DFT results

Nb3Hg2 (I4/mmm) was studied in BEEF-vdW, where its volume equals 20.1 A^3/atom. Cd8Zn2SeS7Te2 (C2) was studied in SevenNet-0 (machine-learned potential), where its volume equals 27.0 A^3/atom. Within PET-MAD-S 1.6 (machine-learned potential), BaCrO4 (Cmcm) is found to have a volume of 17.9 A^3/atom. In the lab, BaCrO4 (Pnma) shows a volume of 15.38 Å³/atom (diffraction). Cs4CrSe2S2 (C2) was studied in DFT-PBEsol, where its volume equals 37.1 A^3/atom. HgZnO2 (I-42d) was studied in PBEsol+D3(BJ), where its volume equals 14.0 A^3/atom. U2TlSe6 (Immm) was studied in DFT-r2SCAN, where its volume equals 27.8 A^3/atom. Experiment gives it a volume of 26.97 Å³/atom (100 K, diffraction). Within DFT-r2SCAN, Y5NiTe4 (I4/m) is found to have a volume of 28.5 A^3/atom. Within DFT-r2SCAN, BeCuS2 (P-4m2) is found to have a volume of 15.8 A^3/atom. Within r²SCAN+rVV10, ZrSnPtSe4S2 (Cm) is found to have a volume of 23.8 A^3/atom. Within PET-OMAD-S (machine-learned potential), YSc2Hf3C6 (C2/m) is found to have a volume of 12.9 A^3/atom. Within PET-OMat-S (machine-learned potential), ZrTi3Ta2Ge4 (Amm2) is found to have a volume of 16.9 A^3/atom. Sc4Y4As4Bi3Sb (R3m) was studied in PET-OMat-S (machine-learned potential), where its volume equals 25.7 A^3/atom. MgZrSe2 (P63/mmc) was studied in SevenNet-l3i5+D3(BJ) (machine-learned potential), where its volume equals 20.1 A^3/atom. Within DFT-PBEsol, AgGaSeS (Pc) is found to have a volume of 22.6 A^3/atom. TiMoWO9 (P4mm) was studied in DFT-HSE06, where its volume equals 14.0 A^3/atom. Within MACE-MPA-0+D3(BJ) (machine-learned potential), CaAgAs (P-62m) is found to have a volume of 20.8 A^3/atom. In experiments on CaAgAs (P-62m), the volume is 21.32 Å³/atom (diffraction).